First-principles data

optB88-vdW gives Ca2BiTaO6 (I4/m) (at a pressure of 2 GPa) a mean atomic volume of 14.1 Å³ per atom.
PBEsol gives Sr2TiN2Br2 (I4/mmm) (+0.8% uniaxial strain along [001]) a mean atomic volume of 19.7 Å³ per atom.
LDA gives rock-salt PbSe (Fm-3m) (+3% uniaxial strain parallel to [110]) a mean atomic volume of 27.7 Å³ per atom. Experimentally, unstrained PbSe (Fm-3m) has a volume of 28.71 Å³/atom (diffraction).
PET-OMat-S (machine-learned potential) gives Li5AsO (F-43m) a mean atomic volume of 15.4 Å³ per atom.
PBE predicts that InAlAsSb (P3m1) has a mean atomic volume of 29.8 Å³ per atom.
optB88-vdW predicts that GeHfN2 (R-3m) has a mean atomic volume of 13.0 Å³ per atom.
PBE gives ordered Sc0.5In0.5N (R-3m) (at a pressure of 2 GPa) a mean atomic volume of 12.1 Å³ per atom.
RPBE predicts that KNbO3 (Amm2) (started as Amm2) has a mean atomic volume of 14.3 Å³ per atom. As measured, KNbO3 (Amm2) has a volume of 12.94 Å³/atom (diffraction).
LAK gives W7Nb (P-4m2) (-0.8% uniaxial strain along [100]) a mean atomic volume of 16.6 Å³ per atom.
GFN1-xTB (tight binding) predicts that Ge5Si11 (Pm) (-1% biaxial strain in the (010) plane) has a mean atomic volume of 22.4 Å³ per atom.
PBE gives Pb3Se2Te (Immm) (-1.6% uniaxial strain along [010]) a mean atomic volume of 31.4 Å³ per atom.
PBE+D3(BJ) predicts that HfPtTe4 (P2/m) has a mean atomic volume of 27.0 Å³ per atom.
PBEsol gives ScGa2Al2N5 (R3m) (at a pressure of 2.5 GPa) a mean atomic volume of 11.4 Å³ per atom.
revPBE+D3(BJ) predicts that Cu3In2GaSe6 (P-4m2) has a mean atomic volume of 23.3 Å³ per atom.
rVV10 predicts that H2MnO2 (C2/m) has a mean atomic volume of 9.0 Å³ per atom. As measured, H2MnO2 (P-3m1) has a volume of 8.20 Å³/atom (300 K, diffraction).
PW91 predicts that monoclinic HfO2 (P21/c) has a mean atomic volume of 11.8 Å³ per atom. In the lab, it shows a volume of 11.53 Å³/atom (diffraction).
PBE+U predicts that Li2Mn3O6 (P-1) has a mean atomic volume of 10.3 Å³ per atom.
LDA gives NaGaTe2 (I4/mcm) a mean atomic volume of 27.1 Å³ per atom.
PET-OMat-S+D3(BJ) (machine-learned potential) gives PSe (P-3m1) (+2.25% uniaxial strain parallel to [11-20]) a mean atomic volume of 19.6 Å³ per atom.
CHGNet 0.3.0 (machine-learned potential) predicts that LaCrGe3 (P63/mmc) ((0001) biaxial strain, ε = -3%) has a mean atomic volume of 18.7 Å³ per atom. As measured, unstrained LaCrGe3 (P63/mmc) has a volume of 19.20 Å³/atom (295 K, diffraction).
PBE predicts that KTiOTe (Pmm2) (+2% biaxial strain in the (010) plane) has a mean atomic volume of 28.1 Å³ per atom.
PET-OMat-S (machine-learned potential) predicts that Sn7C (P-43m) (-1.5% biaxial strain in the (001) plane) has a mean atomic volume of 30.5 Å³ per atom.
optB88-vdW predicts that Ga2In2AsSb3 (Pm) has a mean atomic volume of 31.3 Å³ per atom.
PBE gives B2 AuZn (Pm-3m) a mean atomic volume of 16.2 Å³ per atom. Experiment gives it a volume of 15.58 Å³/atom (diffraction).